Computed values

Within DFT (PBEsol), substitutional Sc on the Zr site (site 1 of 2) in Zr<sub>2</sub>HfGeO<sub>8</sub> in Pm, #6 (1 in every 4 substituted) is found to have a length of lattice vector a of 6.299 Å, a unit-cell parameter b of 3.902 Å, a unit cell dimension c of 9.365 Å, a mean dopant-site bond length (CN = 5) of 2.048 Å and a volumetric strain based on volume per atom of -0.960 %.
Within PBE+D3(BJ), a free-standing 2D crystal of MoSeTe in Pm, #6 (2 monolayers) is found to have a mean nearest-neighbour distance of 2.603 Å, a thickness d from the bottommost to the topmost atom of 10.40 Å and an average interlayer spacing of 6.316 Å.
Neutral Cu on the Co site in CuCo<sub>2</sub> in I4/mmm, #139 (simulation box of 27 atoms) was studied in DFT (PBE), where its average outward movement of the atoms coordinating the defect site equals 0.016 Å and its maximum atomic displacement in the host lattice equals 0.025 Å.
A neutral native O interstitial in stishovite (silica) (simulation box of 24 atoms) was studied in DFT (PBE), where its theoretical largest energy gap near the Fermi level equals 5.009 eV and its theoretical gap between the highest occupied and lowest unoccupied levels equals 5.009 eV. In experiments on undoped SiO2 (P42/mnm), the optical gap is 8.75 eV (single crystal, 290 K, optical absorption threshold).